{"compound": "tetragonal Bi2O2Se", "space_group": "#139", "method": "PBE", "calculated electronic band gap [eV]": 0.40}
{"compound": "monoclinic AgSbS2", "space_group": "#9", "method": "HSE06", "calculated electronic band gap [eV]": 0.95, "lab value": "band gap = 1.72 eV (miargyrite, monoclinic, powder, diffuse reflectance spectroscopy)"}
{"compound": "orthorhombic Tl3Zn2F7", "space_group": "#65", "method": "HSE06", "calculated electronic band gap [eV]": 4.49}
{"compound": "rhombohedral KMgBe3F9", "space_group": "#146", "method": "r2SCAN", "calculated electronic band gap [eV]": 8.40}
{"compound": "orthorhombic Li9VAs4", "space_group": "#35", "method": "PBE", "calculated electronic band gap [eV]": 0.00}
{"compound": "orthorhombic Li5CuO3", "space_group": "#44", "method": "r2SCANh", "calculated electronic band gap [eV]": 2.95}
{"compound": "tetragonal Li2IrSb", "space_group": "#129", "method": "r2SCAN", "calculated electronic band gap [eV]": 0.00}
{"compound": "orthorhombic ReCoBe", "space_group": "#74", "method": "r2SCAN", "calculated electronic band gap [eV]": 0.00}
{"compound": "CdI2-type MnI2", "method": "r2SCAN+U+rVV10", "calculated electronic band gap [eV]": 2.82, "lab value": "MnI2 (P-3m1): band gap = 4.4 eV (film, 1 layer, scanning tunnelling microscopy and spectroscopy)"}
{"compound": "monoclinic NaLu2NF4", "space_group": "#15", "method": "r2SCAN", "calculated electronic band gap [eV]": 2.15}
{"compound": "triclinic Si3H2(NH2)NCl6", "space_group": "#1", "method": "HSE06", "calculated electronic band gap [eV]": 6.86}
{"compound": "tetragonal Cu4TiS4", "space_group": "#121", "method": "HSE06", "calculated electronic band gap [eV]": 2.48}
{"compound": "orthorhombic BaNH", "space_group": "#62", "method": "r2SCAN", "calculated electronic band gap [eV]": 1.79}
{"compound": "NaSrN", "space_group": "P-62m", "method": "r2SCAN", "calculated electronic band gap [eV]": 1.23}
{"compound": "cubic FeAuF6", "space_group": "#225", "method": "r2SCAN+U", "calculated electronic band gap [eV]": 0.95}
{"compound": "monoclinic Cs3As11", "space_group": "#5", "method": "HSE06", "calculated electronic band gap [eV]": 1.83}
{"compound": "triclinic LuTeF7", "space_group": "#2", "method": "r2SCAN+D4", "calculated electronic band gap [eV]": 5.77}
{"compound": "hexagonal TaCo3", "space_group": "#194", "method": "r2SCAN", "calculated electronic band gap [eV]": 0.00}
{"compound": "monoclinic Mg3ZnSe4", "space_group": "#6", "method": "HSEsol", "calculated electronic band gap [eV]": 3.13}
{"compound": "PbFCl-type BaHCl", "method": "r2SCAN", "calculated electronic band gap [eV]": 3.79}
{"compound": "Li4TeO5", "space_group": "I4/m", "method": "r2SCANh", "calculated electronic band gap [eV]": 4.49}
{"compound": "monoclinic Ba(SCN)Cl", "space_group": "#11", "method": "HSE06", "calculated electronic band gap [eV]": 5.25}
{"compound": "tetragonal KBS2O8", "space_group": "#82", "method": "HSE06", "calculated electronic band gap [eV]": 8.15}
{"compound": "rhombohedral PbSnF6", "space_group": "#148", "method": "HSE06", "calculated electronic band gap [eV]": 6.72}
{"compound": "kesterite-type Cu2MgSnS4", "method": "HSE06", "calculated electronic band gap [eV]": 1.51, "lab value": "Cu2MgSnS4 (I-4): band gap = 1.55 eV (film, optical absorption)"}
{"compound": "AgSbO3", "space_group": "Fd-3m", "method": "DD-r2SCANH with spin-orbit coupling", "calculated electronic band gap [eV]": 2.98, "lab value": "band gap = 2.3 eV (powder, spectroscopic ellipsometry)"}
{"compound": "triclinic (PHICl)(PHI2)", "space_group": "#1", "method": "HSE06", "calculated electronic band gap [eV]": 2.86}
{"compound": "Ca3CdPb2", "space_group": "Cmmm", "method": "PBE", "calculated electronic band gap [eV]": 0.00}
{"compound": "rhombohedral LaB3O6", "space_group": "#146", "method": "DD-r2SCANH with spin-orbit coupling", "calculated electronic band gap [eV]": 8.70}
{"compound": "monoclinic LaAcAg2As4", "space_group": "#8", "method": "PBEsol", "calculated electronic band gap [eV]": 0.00}
{"compound": "telluronevskite (Bi3TeSe2)", "method": "HSE06", "calculated electronic band gap [eV]": 0.00}
{"compound": "tetragonal BaYCuFeO5", "space_group": "#99", "method": "r2SCAN+U", "calculated electronic band gap [eV]": 0.45}